First-principles data

Calculations on kalsilite (KAlSiO4) in P63 with r2SCAN+rVV10 yield an atomic volume of 14.2 Å³ per atom. In the lab, KAlSiO4 (P63) shows a volume of 14.32 Å³/atom (diffraction). Calculations on H2 Li2 Pd1 in I4/mmm with DFT-r2SCAN yield an electrical resistivity due to phonon scattering at 300 K along the least resistive direction of 7.42 μΩ·cm, a ratio of the resistivity along the least conductive direction to that along the most conductive of 18.30, a r2SCAN electron-phonon resistivity at 77 K in the Ziman approximation of 0.79 μΩ·cm, a temperature coefficient of the phonon-limited resistivity at 300 K in r2SCAN of 0.56 % per K, a τ_Drude (300 K, r2SCAN) of 42.7 fs and a ħω_p (r²SCAN) of 3.25 eV.